First-principles data

Formula  Space group  Case  Functional  Volume [Å³/atom]  lab value
MgZnSe2  P3m1  -  DFT-PBEsol  24.3  -
TaInS2  P-6m2  -  DFT-PBE  21.5  -
L12 HfAl₃  -  -  LAK  17.0  -
tetragonal TaW₂  I4/mmm  -  DFT-PBEsol  16.3  -
ScInGaN3  P3m1  -  PET-OMat-S+D3(BJ) (machine-learned potential)  11.2  -
galena (PbS)  Fm-3m  -  DFT-PBE  27.0  volume = 25.91 Å³/atom (150 K, diffraction)
L10 PdAu  P4/mmm  -  DFT (LDA)  15.3  -
antiperovskite Sr3NSb  Pm-3m  -  rev-vdW-DF2  28.2  -
beta-brass (CuZn)  Pm-3m  -  WC  12.2  volume = 12.77 Å³/atom (diffraction)
Zr4CN3  Pm-3m  -  DFT (LDA)  11.8  -
B2 CoAl  -  ε_biax = -1.6% in the (001) plane  DFT-PBEsol  11.1  -
wurtzite CdS  P63mc  -  DFT-PBEsol  24.6  volume = 25.12 Å³/atom (diffraction)
cubic TaMo₃  Pm3̄m  -  MACE-MPA-0 (machine-learned potential)  17.0  -
rock-salt KBr  Fm3̄m  at 3 GPa  r2SCAN+D3(BJ)  30.8  KBr (Fm-3m) at ambient pressure: volume = 35.69 Å³/atom (diffraction)
MgZnO2  R3m  -  DFT (LDA)  11.5  -
tetragonal NbRuRhAl  P4mm  -  DFT (r2SCAN)  14.5  -
ZnO  -  ε_biax = -1% in the (0001) plane  RPBE  12.5  unstrained ZnO (P63mc): volume = 11.80 Å³/atom (diffraction)
TlLuS2  R-3m  -  DFT-PBE  25.5  -
rhombohedral Zr₂VB₆  R3̄m  -  DFT-PBEsol  9.4  -
tetragonal ScInN₂  P4/mmm  at 12 GPa  DFT (LDA)  11.0  -
CdTe  -  -3% uniaxial deformation along [111]  Stillinger-Weber (force field)  33.9  unstrained CdTe (F-43m): volume = 34.01 Å³/atom (diffraction)
tetragonal GaAl₃N₄  P4̄m2  -  DFT (LDA)  10.6  -
γ-TiCu  P4/nmm  ε_biax = +2% in the (001) plane  DFT-PBE  14.7  unstrained TiCu (P4/nmm): volume = 14.22 Å³/atom (diffraction)
CaO  -  ε_biax = +1.2% in the (001) plane  PET-MAD-S 1.6 (machine-learned potential)  14.1  unstrained CaO (Fm-3m): volume = 13.92 Å³/atom (300 K, diffraction)